GW (G₀W₀@PBE) run on SnSiO4 in Cmmm, -1.5% biaxial strain in the (001) plane finished: computed smallest direct gap = 4.487 eV
HSE06 hybrid DFT run on GaBAs2 in No. 160, +2% biaxial strain in the (10-10) plane (remark: doubtful: the step to a band edge, which was taken from another method's bands, may not hold here) finished: computed smallest direct gap = 0.774 eV
DFT (PBE) run on rock-salt NaCl in Fm-3m finished: computed smallest direct gap = 5.213 eV; vs experiment: band gap = 8.5 eV (NaCl structure, approximate value)
PBE0@PBE run on PtSn2ZrSe8, isolated sheet, +1.5% biaxial strain in its plane finished: computed smallest direct gap = 1.607 eV
GW (G₀W₀@PBE) run on SnSi5 in No. 119 finished: computed smallest direct gap = 0.799 eV
DFT (PBEsol) run on AlGa2InSb4 in No. 25, -1.6% biaxial strain in the (001) plane finished: computed smallest direct gap = 0.191 eV
PBE+U run on ordered Hf0.4Ti0.6O2 in No. 166, at 15 GPa finished: computed smallest direct gap = 2.373 eV
HSE06@PBE run on ordered Sr0.5Ca0.5O in No. 187 finished: computed smallest direct gap = 5.008 eV
rev-vdW-DF2 run on spinel disodium molybdate finished: computed smallest direct gap = 4.480 eV; vs experiment: optical gap = 4.57 eV (absorption edge from [F(R)hv]^2 plot, UV-Vis diffuse reflectance)
HSE06@PBE run on BeBaTe2 in No. 166 finished: computed smallest direct gap = 1.670 eV
HSEsol run on ZnPbTe2 in No. 140 finished: computed smallest direct gap = 0.369 eV
HSE06 hybrid DFT run on ZrHfSr2O6 in No. 87, +1.6% biaxial strain in the (001) plane, other dimensions held finished: computed smallest direct gap = 5.430 eV
HSE06@PBE run on GeSi5C5Sn in No. 146, +1% biaxial strain in the (0001) plane finished: computed smallest direct gap = 2.869 eV
HSEsol run on InSc2N3 in No. 123, +1.5% uniaxial strain along [001] (remark: doubtful: the step to a band edge, which was taken from another method's bands, may not hold here) finished: computed smallest direct gap = 1.300 eV
GLLB-SC run on antimony sulfide bromide in No. 62, +2.25% biaxial strain in the (001) plane finished: computed smallest direct gap = 2.927 eV; vs experiment: unstrained SbSBr (Pnma): band gap = 2.2 eV
HSE06@PBE run on yttrium orthotantalate in No. 115, at 4.5 GPa finished: computed smallest direct gap = 4.804 eV; vs experiment: YTaO4 (C2/c) at ambient pressure: optical gap = 5.0 eV (single crystal, absorption edge from Tauc plots of polarized transmittance)
HSE06@PBE run on ordered Hf0.5Zr0.5O2 in No. 65, +3% uniaxial strain along [001], other dimensions held finished: computed smallest direct gap = 5.477 eV
HSE06@PBE run on ordered Ge0.5Si2.5N4 in No. 6, +2.4% uniaxial strain along [001] finished: computed smallest direct gap = 5.566 eV
GW (G₀W₀@PBE) run on wurtzite GaN in P63mc finished: computed smallest direct gap = 2.907 eV; vs experiment: band gap = 3.44 eV (wurtzite, 300 K)
HSE06@PBE run on Hf2BaSrO6 in No. 123 finished: computed smallest direct gap = 5.718 eV
r2SCAN0 run on AlInSc2O6 in No. 187 finished: computed smallest direct gap = 5.443 eV
DFT-LDA run on cubic perovskite barium titanium oxide, -2% biaxial strain in the (111) plane finished: computed smallest direct gap = 1.746 eV; vs experiment: unstrained BaTiO3 (Pm-3m): band gap = 3.41 eV (thermal gap from high-temperature equilibrium conductivity (above 600 C), conductivity minimum vs PO2)
HSE06@PBE run on SnZrBa2O6 in No. 123 finished: computed smallest direct gap = 5.658 eV; vs experiment: BaZr0.5Sn0.5O3 (alloy, Pm-3m): band gap = 4.2 eV (UV-vis diffuse reflectance at room temperature)
GW (G₀W₀@PBE) run on Ti2MgBaO6 in No. 25 finished: computed smallest direct gap = 5.164 eV
DFT (PBE) run on Al3Ga3In2N8 in No. 6 finished: computed smallest direct gap = 1.151 eV
HSE06 hybrid DFT run on lead zirconate titanate 50/50 in No. 25 finished: computed smallest direct gap = 3.696 eV
PBE0 run on zinc-blende CdS in F-43m finished: computed smallest direct gap = 2.615 eV; vs experiment: band gap = 2.41 eV (cubic)
HSE06 hybrid DFT run on GaInSc2O6 in No. 164 finished: computed smallest direct gap = 3.560 eV
HSE06 hybrid DFT run on wurtzite aluminium nitride in No. 186 finished: computed smallest direct gap = 5.482 eV; vs experiment: band gap = 5.9 eV (wurtzite, 300 K)
GW (G₀W₀@PBE) run on stishovite (silicon dioxide), +3.6% shear strain between [001] and [100] finished: computed smallest direct gap = 7.515 eV; vs experiment: unstrained SiO2 (P42/mnm): optical gap = 8.75 eV (single crystal, 290 K, optical absorption threshold)
PBE0@PBE run on HfSnO4 in Cmmm, -1% uniaxial strain along [001] finished: computed smallest direct gap = 4.701 eV
DFT (PBE) run on Li4BN2Cl in No. 123 finished: computed smallest direct gap = 2.612 eV